Computed values

- AlRuZr (Cmcm), neutral Ru<sub>Al</sub> defect, 36-atom supercell, elemental reference states: hybrid DFT (HSE06) (remark: doubtful: it includes the strain energy of another functional's geometry) E<sub>f</sub> 1.91 eV
- Rb2In2PoTe (P-1): PET-MAD-S 1.6 (machine-learned potential) isotropic aggregate V<sub>S</sub> 1.540 km/s, θ<sub>D</sub>^el 148.3 K
- Mo<sub>5</sub>NbW<sub>2</sub> (I4/mmm), neutral Mo<sub>W</sub> defect, 32-site supercell: r2SCAN+SOC density of electronic states g(E) within roughly 0.4 eV on either side of the Fermi level 0.469 states/eV per atom
- Ca<sub>3</sub>Ge<sub>4</sub>Zn<sub>2</sub>(0 1 0) surface (C2/m), 8.4 Å thick layer: WC (remark: doubtful: it includes the strain energy of another functional's geometry) specific surface energy 0.99 J/m²
- AuCa<sub>5</sub>Pd<sub>4</sub> (P4/mmm): r2SCAN+SOC density of electronic states g(E) within roughly 0.4 eV on either side of the Fermi level 0.341 states/eV per atom
- Fe2ZnAl (P4/mmm), neutral Zn vacancy, 32-atom cell, from the pure elements: DFT-PBEsol E<sub>f</sub> 1.67 eV
- Ru<sub>12</sub>W(0 0 1) surface (Im-3), 3.6 Å thick layer: HISS density of electronic states g(E) within roughly 0.2 eV on either side of the Fermi level 0.572 states/eV per atom
- Nb<sub>6</sub>PdV(1 0 0) surface (I4/mmm), 4.6 Å thick layer: optB88-vdW (remark: doubtful: it includes the strain energy of another functional's geometry) specific surface energy 2.19 J/m²
- YIn7 (Fm-3m), neutral In-on-Y antisite, 32-atom cell: HISS density of electronic states g(E) within roughly 0.4 eV on either side of the Fermi level 0.419 states/eV per atom
- NiRb<sub>2</sub>Sb<sub>2</sub>, film with its surfaces parallel to the (100) planes, roughly 7 angstroms thick, using the ordered phase's crystallographic axes, outermost antimony atoms replaced by arsenic: DFT (r2SCAN) theoretical minimum direct energy gap 0.777 eV
- AuO<sub>2</sub>Pd (P6<sub>3</sub>/mmc), In<sub>Au</sub> defect, on 1 of 8 sublattice sites: TM density of electronic states g(E) within roughly 0.4 eV on either side of the Fermi level 0.569 states/eV per atom
- CoPt3 (Pm-3m): DFT-PBEsol density of electronic states g(E) within roughly 0.4 eV on either side of the Fermi level 1.325 states/eV per atom, spin polarisation of the electronic states near the Fermi level -42.08 %, highest spin moment of any atom 1.943 Bohr magnetons; vs expt.: ordered moment = 1.64 μB (for Co, polarized neutron diffraction)
- AsCd<sub>2</sub>Mg<sub>2</sub>Te<sub>7</sub>Zn<sub>4</sub> (P1), close dopant pair: GAM (remark: doubtful: the moment doesn't fit the electron count, so bands are partly filled on this k-mesh) M<sub>tot</sub> per cell 0.526 Bohr magnetons, highest spin moment of any atom 0.048 Bohr magnetons
- Hf<sub>3</sub>Si<sub>2</sub> (P4/mbm), Na<sub>Hf</sub> defect (6-fold site), on 1 of 18 sublattice sites: r2SCAN-L (remark: doubtful: it includes the strain energy of another functional's geometry) substitution energy E<sub>sub</sub> 2.92 eV
- Co2Al2Ge (P-3m1), neutral Al-on-Ge antisite, 30-atom cell, from the pure elements: hybrid DFT (HSE06) (remark: doubtful: it includes the strain energy of another functional's geometry) E<sub>f</sub> -0.17 eV
- SrPd2Ga (P63/mmc), (10-10) surface, 7.5 Å film: r2SCAN+SOC (remark: doubtful: it includes the strain energy of another functional's geometry) specific surface energy 1.19 J/m²
- AgGeO<sub>5</sub>Ta (C2/c), neutral V<sub>Ge</sub> defect, 32-site supercell: DFT-PBEsol theoretical max. energy gap near E<sub>F</sub> 2.447 eV, theoretical energy of the lowest unoccupied state relative to the highest occupied state 0.146 eV
- wurtzite gallium phosphide (P6<sub>3</sub>mc), Ti<sub>Ga</sub> defect, on 1 of 18 sublattice sites: DFT-PBEsol substitution energy E<sub>sub</sub> 0.60 eV
- Be<sub>2</sub>MgSe<sub>3</sub>(0 1 0) surface (Cc), 11.5 Å thick layer: revTPSS ionization potential 5.86 eV
- Bi<sub>2</sub>PoSe<sub>2</sub> (R3m), ultrathin sheet, 2-layer slab: r2SCAN+rVV10 (remark: doubtful) conduction band minimum below the vacuum level 5.84 eV
- KNaO<sub>2</sub>Zn(0 1 0) surface (C2/c), 9.6 Å thick layer: hybrid DFT (HSE06) theoretical band gap E<sub>g</sub> 2.42 eV
- Ni<sub>4</sub>Si<sub>12</sub>TiZr (C2/m): mBEEF theoretical band gap E<sub>g</sub> 0.00 eV
- La<sub>4</sub>PtZn<sub>3</sub> (P4/mmm): hybrid DFT (HSE06) density of electronic states g(E) within roughly 0.4 eV on either side of the Fermi level 0.704 states/eV per atom
- SnV<sub>8</sub>(1 0 1) surface (I4/mmm), 8.6 Å thick layer: DFT (LDA) work function 3.48 eV